Calculations on Mg$_{4}$CuGa intermetallic (#97) (+1.5% biaxial strain in the (100) plane) with r²SCAN+SOC yield a density of states within about 0.2 eV of the Fermi level of 0.333 states/eV per atom and a mean in-plane stress, positive in tension of 0.788 GPa.

Calculations on Mg$_{2}$SnPbPAs$_{3}$ (#1) with HISS yield a theoretical band gap of 1.34 eV.

Calculations on SrNiSi (strontium nickel silicide) (#129) (+1% biaxial strain in the (001) plane) with DFT (r2SCAN) yield a density of states within about 0.2 eV of the Fermi level of 0.594 states/eV per atom, an energy relative to the unstrained cell of 1.753 meV/atom and a mean in-plane stress, positive in tension of 0.925 GPa.

Calculations on AgHg2GaSe2S2 (Cm) with GW (G₀W₀@r²SCAN) yield a theoretical band gap of 0.58 eV.

With SevenNet-l3i5 (machine-learned potential), we obtain for Be$_{5}$STe$_{4}$ (#160) a lowest optical phonon at the zone centre (negative if imaginary) of 44.87 cm⁻¹.

With rVV10, we obtain for ZrHf2SSe5 (P3m1) (-1% uniaxial strain along [11-20]) (remark: without LO-TO splitting) a highest zone-center phonon of 303 cm-1.

With DFT-PBEsol, we obtain for AgCd$_{2}$GaSe$_{4}$ (silver cadmium gallium selenide) (#121) an elastic constant C13 of 48.91 GPa, an elastic constant C33 of 67.06 GPa, an elastic constant C44 of 23.40 GPa, a Poisson's ratio (Hill average) of 0.362, a longitudinal speed of sound in a polycrystal of 3.710 km/s and a transverse speed of sound in a polycrystal of 1.724 km/s.

Calculations on Zn$_{3}$Y intermetallic (#221) with rev-vdW-DF2 (remark: without LO-TO splitting) yield a highest zone-center phonon of 185 cm-1.

Calculations on Ge7Sb (R3m) with DFT-PBEsol (remark: doubtful) yield a density of states within about 0.4 eV of the Fermi level of 0.541 states/eV per atom.

Calculations on In2GeI4 (C2/m) with DFT-PBEsol yield a volume of 35.5 Å³/atom.

With DFT (r2SCAN), we obtain for Ba$_{2}$BiTaO$_{6}$ (barium bismuth tantalum oxide) (#148) (+2% biaxial strain in the (10-10) plane) an energy relative to the unstrained cell of 4.606 meV/atom and a mean in-plane stress, positive in tension of 3.292 GPa.

Calculations on TaNbC (tantalum niobium carbide) (#157) with DFT (r2SCAN) yield a resistivity at 300 K of 35.3 μΩ cm.

With DFT-PBEsol, we obtain for HfNiBi intermetallic (#216) (-1.5% biaxial strain in the (110) plane) a lowest optical phonon at the zone centre (negative if imaginary) of 134.0 cm⁻¹.

With MACE-MPA-0 (machine-learned potential), we obtain for Ru$_{3}$Pt$_{2}$Ni intermetallic (#123) (+0.75% biaxial strain in the (100) plane) a lowest optical phonon at the zone centre (negative if imaginary) of 81.73 cm⁻¹.

Calculations on GaBP$_{2}$ (#160) (-1.5% uniaxial strain along [1-100]) with PET-MAD-S 1.6+D3(BJ) (machine-learned potential) yield a volume of 15.4 Å³/atom.

Calculations on WTiSi$_{3}$C$_{5}$ (#156) (-2.4% uniaxial strain along [11-20], other dimensions held) with DFT (r2SCAN) yield a lowest optical phonon at the zone centre (negative if imaginary) of 72.78 cm⁻¹.

Calculations on ZrNbRu intermetallic (#107) with HISS yield a volume of 17.5 Å³/atom.

With DFT (r2SCAN), we obtain for γ-Si3N4 (Fd-3m) a static dielectric constant of 12.0. Experiment gives Si3N4 (amorphous) a static permittivity of 7.5 (298 K).

Calculations on CuBS$_{2}$ (#122) (+2.25% biaxial strain in the (100) plane, other dimensions held) with hybrid DFT (HSE06) yield a theoretical band gap of 2.94 eV. In experiments on CuBS2 (I-42d), the optical gap is 3.61 eV (at an unstated temperature, by diffuse reflectance, on a powder).

Calculations on BeAlSiP$_{3}$ (#9) with hybrid DFT (HSE06) yield a theoretical band gap of 2.18 eV.

Calculations on Ga3Al2Bi3Sb2 (C2) (+2.4% biaxial strain in the (001) plane) with SevenNet-l3i5 (machine-learned potential) yield a volume of 33.2 Å³/atom.

With DFT (r2SCAN), we obtain for SrCaYAgSe$_{4}$ (#10) (+1.6% biaxial strain in the (001) plane) a longest distance from Se to its first shell of neighbours of 3.102 Å and a strain normal to the (001) plane of -1.460 %.

Calculations on ZrNbN$_{2}$ (zirconium niobium nitride) (#51) with WC (remark: doubtful: it includes the strain energy of another functional's geometry) yield a formation energy of -1.57 eV/atom.

Calculations on Cd$_{2}$Fe$_{3}$Si (cadmium iron silicide) (#166) (+0.8% biaxial strain in the (0001) plane) with DFT (r2SCAN) yield a lowest optical phonon at the zone centre (negative if imaginary) of 107.8 cm⁻¹.